DFT results

M'-yttrium tantalate; GGA-PBE; calculated electronic band gap 4.12 eV [measured: band gap 5.1 eV (powder, absorption edge and luminescence excitation)]
HfTiSn2S8 [C2/m]; GGA-PBEsol; crystal density 4.532 g/cc; mean nearest-neighbor separation 2.484 Å; unit-cell parameter a 12.31 Å; length of lattice vector b 7.287 Å; unit-cell edge length c 7.040 Å; cell angle beta (conventional cell) 123.3 °
Cd2Zn2S3Te [P3m1]; PET-OMAD-S+D3(BJ) (machine-learned potential); frequency of the lowest Γ-point optical mode (negative values denote imaginary frequencies) 27.62 cm⁻¹
GaS (gallium(II) sulfide) [R3m], freestanding sheet, 3 layers; PET-MAD-S 1.6+D3(BJ) (machine-learned potential); energy of cleavage 0.31 J m⁻²
CaBiS2F, freestanding sheet; r²SCAN; conduction band minimum below the vacuum level 4.05 eV
NiCu (11-20) surface [P-6m2], 4.9 Å film; GGA-PBEsol; surface energy per unit area 2.42 J m⁻²
NbSiC2 [P3m1]; LDA; DOS near EF (about ±0.4 eV) 0.290 states/eV per atom
Sn3S5Se [P3m1], arsenic-for-sulfur substitution (site 1 of 5), 1 in 20; PBE+D3(BJ); substitution energy 1.81 eV
HfSSe [P3m1], freestanding sheet, 3 layers; GGA-PBE; calculated smallest direct gap 1.536 eV
KMgBi [P4/nmm]; GGA-PBE; calculated largest energy gap near the Fermi level 0.396 eV; calculated energy of the lowest unoccupied state relative to the highest occupied state 0.396 eV [measured: band gap 0.02 eV (single crystal, 5.2 K, scanning tunnelling spectroscopy)]
InGaAl2O6 [R3], nitrogen-for-oxygen substitution (site 1 of 2), 8.33% N; PBE+D3(BJ); total spin magnetic moment of the cell 1 μB; maximum local spin moment 0.620 μB
B1 zinc oxide; optB88-vdW; mean atomic volume 9.9 Å³ per atom [measured: ZnO (P63mc): volume 11.90 Å³/atom (298 K, diffraction)]